Simulation summary

We ran DFT (r2SCAN) on Hg3S2Se (space group No. 186) and found that its ρ_calc is 7.577 g/cm³, its average distance from each atom to its closest neighbor is 2.586 angstrom, its unit-cell parameter a is 4.250 angstrom, its lattice parameter c is 20.87 angstrom and its mean Hg-site bond distance (CN = 4) is 2.606 angstrom. Measurements on CuPt (rhombohedral mineral, R-3m) find a density of 15.63 g/cm³ (calculated from X-ray cell). When CuPt (space group No. 166) is calculated with DFT (r2SCAN), the ρ_calc is 15.75 g/cm³, the average distance from each atom to its closest neighbor is 2.563 angstrom, the unit-cell parameter a is 2.699 angstrom, the lattice parameter c is 25.93 angstrom and the mean Cu-site bond distance (CN = 12) is 2.631 angstrom. When MgAs2O6 (space group C2/m) is calculated with DFT (r2SCAN), the ρ_calc is 4.047 g/cm³, the average distance from each atom to its closest neighbor is 1.719 angstrom, the unit-cell parameter a is 9.724 angstrom, the unit-cell parameter b is 3.698 angstrom, the lattice parameter c is 6.292 angstrom and the conventional unit-cell parameter β is 101.5 deg. We ran DFT (r2SCAN) on AlGaPo4Sr (space group No. 23) and found that its ρ_calc is 6.668 g/cm³, its average distance from each atom to its closest neighbor is 2.862 angstrom, its unit-cell parameter a is 6.906 angstrom, its unit-cell parameter b is 8.553 angstrom, its lattice parameter c is 8.603 angstrom and its mean Al–neighbor distance (4 nearest neighbors) is 2.738 angstrom. We ran DFT (r2SCAN) on Hg2ZnSSe2 (space group Cm) and found that its ρ_calc is 7.042 g/cm³, its average distance from each atom to its closest neighbor is 2.468 angstrom and its mean Hg–neighbor distance (4 nearest neighbors) is 2.639 angstrom. When La2SSeH2 (space group P-3m1) is calculated with DFT (r2SCAN), the ρ_calc is 5.702 g/cm³, the average distance from each atom to its closest neighbor is 2.598 angstrom, the unit-cell parameter a is 4.090 angstrom, the lattice parameter c is 7.858 angstrom and the mean La-site bond distance (CN = 3) is 2.361 angstrom. As measured, AlCHf2 (P63/mmc) has a density of 9.94 g/cm³ (theoretical density from lattice parameters). We ran DFT (r2SCAN) on AlCHf2 (space group No. 166) and found that its ρ_calc is 9.943 g/cm³, its average distance from each atom to its closest neighbor is 2.446 angstrom, its unit-cell parameter a is 3.263 angstrom, its lattice parameter c is 21.51 angstrom and its mean Al-site bond distance (CN = 12) is 3.132 angstrom. We ran DFT (r2SCAN) on B4Ni5RhSc2 (space group No. 65) and found that its ρ_calc is 6.843 g/cm³, its average distance from each atom to its closest neighbor is 2.201 angstrom, its unit-cell parameter a is 4.825 angstrom, its unit-cell parameter b is 8.642 angstrom, its lattice parameter c is 6.163 angstrom and its mean Rh–neighbor distance (4 nearest neighbors) is 2.166 angstrom. When HfP6Sc3Zr2 (space group No. 12) is calculated with DFT (r2SCAN), the ρ_calc is 5.107 g/cm³, the average distance from each atom to its closest neighbor is 2.634 angstrom, the unit-cell parameter a is 6.466 angstrom, the unit-cell parameter b is 11.19 angstrom, the lattice parameter c is 6.495 angstrom and the conventional unit-cell parameter β is 109.4 deg. We ran DFT (r2SCAN) on HfNb3Si2C6 (space group P3m1) and found that its ρ_calc is 6.137 g/cm³, its average distance from each atom to its closest neighbor is 1.991 angstrom, its unit-cell parameter a is 3.307 angstrom, its lattice parameter c is 16.73 angstrom and its mean Nb-site bond distance (CN = 4) is 2.077 angstrom. We ran DFT (r2SCAN) on Ca2Pb (space group No. 225) and found that its ρ_calc is 4.368 g/cm³, its average distance from each atom to its closest neighbor is 3.286 angstrom, its unit-cell parameter a is 7.589 angstrom and its mean Pb-site bond distance (CN = 8) is 3.286 angstrom. When ordered Mg0.4Hg0.6Te (space group No. 119) is calculated with DFT (r2SCAN), the ρ_calc is 6.150 g/cm³, the average distance from each atom to its closest neighbor is 2.816 angstrom, the unit-cell parameter a is 4.637 angstrom, the lattice parameter c is 32.37 angstrom and the mean Mg-site bond distance (CN = 4) is 2.798 angstrom. Experimentally, Cl2Zn (I-42d) has a density of 2.91 g/cm³ (α). When Cl2Zn (space group No. 122) is calculated with DFT-PBEsol, the ρ_calc is 2.909 g/cm³, the average distance from each atom to its closest neighbor is 2.266 angstrom and the mean Zn–neighbor distance (4 nearest neighbors) is 2.266 angstrom. When ClNTh (space group No. 166) is calculated with DFT (r2SCAN), the ρ_calc is 6.793 g/cm³, the average distance from each atom to its closest neighbor is 2.564 angstrom and the mean Cl–neighbor distance (10 nearest neighbors) is 3.481 angstrom. Measurements on CoHO2 (R-3m) find a density of 4.72 g/cm³. We ran r2SCAN+rVV10 on CoHO2 (space group No. 4) and found that its ρ_calc is 4.890 g/cm³, its average distance from each atom to its closest neighbor is 1.448 angstrom, its unit-cell parameter a is 2.830 angstrom, its unit-cell parameter b is 3.760 angstrom, its lattice parameter c is 6.037 angstrom and its conventional unit-cell parameter β is 103.5 deg. We ran hybrid DFT (HSE06) on Cu4STe3Ti (space group No. 8) and found that its ρ_calc is 5.859 g/cm³, its average distance from each atom to its closest neighbor is 2.415 angstrom, its unit-cell parameter a is 8.224 angstrom, its unit-cell parameter b is 8.372 angstrom, its lattice parameter c is 7.092 angstrom and its conventional unit-cell parameter β is 123.7 deg. We ran DFT (r2SCAN) on Al2LaO6Y (space group No. 148) and found that its ρ_calc is 4.568 g/cm³, its average distance from each atom to its closest neighbor is 1.967 angstrom, its unit-cell parameter a is 5.252 angstrom, its lattice parameter c is 17.25 angstrom and its mean La-site bond distance (CN = 6) is 2.438 angstrom. Measurements on CDy2N2O2 (P-3m1) find a = 3.727 Å (powder X-ray diffraction). We ran DFT-PBEsol on CDy2N2O2 (space group No. 164) and found that its ρ_calc is 6.886 g/cm³, its average distance from each atom to its closest neighbor is 1.795 angstrom, its unit-cell parameter a is 3.693 angstrom, its lattice parameter c is 8.105 angstrom and its mean Dy-site bond distance (CN = 7) is 2.363 angstrom. When Tl4BiSb3 (space group I4/mmm) is calculated with rVV10, the ρ_calc is 9.169 g/cm³, the average distance from each atom to its closest neighbor is 3.359 angstrom, the unit-cell parameter a is 6.717 angstrom, the lattice parameter c is 11.17 angstrom and the mean Tl-site bond distance (CN = 12) is 3.564 angstrom. We ran DFT (r2SCAN) on Al5Cu2Ru3 (space group No. 123) and found that its ρ_calc is 7.123 g/cm³, its average distance from each atom to its closest neighbor is 2.552 angstrom, its unit-cell parameter a is 2.998 angstrom, its lattice parameter c is 14.66 angstrom and its mean Cu-site bond distance (CN = 14) is 2.753 angstrom. When Al6AsPS4 (space group No. 12) is calculated with DFT (r2SCAN), the ρ_calc is 3.201 g/cm³, the average distance from each atom to its closest neighbor is 2.505 angstrom, the unit-cell parameter a is 18.90 angstrom, the unit-cell parameter b is 3.650 angstrom, the lattice parameter c is 6.319 angstrom and the conventional unit-cell parameter β is 109.5 deg. Measurements on MnS (α, Fm-3m) find a density of 3.99 g/cm³ (pycnometry). When MnS (space group No. 36) is calculated with DFT-PBEsol, the ρ_calc is 3.741 g/cm³, the average distance from each atom to its closest neighbor is 2.314 angstrom, the unit-cell parameter a is 3.813 angstrom, the unit-cell parameter b is 6.411 angstrom, the lattice parameter c is 6.319 angstrom and the mean S-site bond distance (CN = 4) is 2.325 angstrom. When Bi4GeMg2Pb (space group No. 82) is calculated with DFT (r2SCAN), the ρ_calc is 6.565 g/cm³, the average distance from each atom to its closest neighbor is 2.816 angstrom, the unit-cell parameter a is 6.686 angstrom, the lattice parameter c is 13.18 angstrom and the mean Bi-site bond distance (CN = 4) is 2.884 angstrom. When ScTiW4 (space group No. 216) is calculated with DFT (r2SCAN), the ρ_calc is 12.92 g/cm³, the average distance from each atom to its closest neighbor is 2.810 angstrom, the unit-cell parameter a is 7.523 angstrom and the mean W-site bond distance (CN = 6) is 2.660 angstrom.